First-principles data

MACE-MPA-0 (machine-learned potential) run on Ga2AlSbAs2 (Pm, no. 6) (remark: without LO-TO splitting) finished: highest optical phonon frequency at Γ = 332 cm⁻¹
DFT (PBE) run on Ru2PtNiAl4 (Pm) finished: crystallographic density Dx = 8.060 g cm⁻³, ⟨dNN⟩ = 2.510 Å, unit-cell edge length a = 6.203 Å, unit-cell parameter b = 2.888 Å, lattice parameter c = 6.485 Å, conventional-cell β = 90.01 °
DFT (PBEsol) run on LaNiGa2 (Cmmm, no. 65), at a pressure of 6 GPa finished: volume per atom = 18.1 Å³ per atom
DFT (PBEsol) run on Hf7V (P-6m2, no. 187), at the lattice parameters of Ti7V finished: ⟨dNN⟩ = 2.775 Å, average Hf-site bond length (12 nearest neighbors) = 2.858 Å
DFT (PBEsol) run on TiAu (Pm-3m, no. 221), at the lattice parameters of TiFe finished: ⟨dNN⟩ = 2.522 Å, average Au-site bond length (8 nearest neighbors) = 2.522 Å
DFT (r2SCAN) run on hexagonal cesium magnesium trichloride, +1% biaxial strain in (0001), no Poisson relaxation finished: electron effective mass = 0.39 m₀
DFT-LDA run on MoN (molybdenum mononitride) (P63/mmc, no. 194) finished: volume per atom = 9.6 Å³ per atom; vs observed: MoN (P63mc): volume = 10.01 Å³/atom (diffraction)
revPBE run on TaNb3O8 (C2/m), -1% uniaxial strain along [100] finished: calculated bandgap energy = 0.00 eV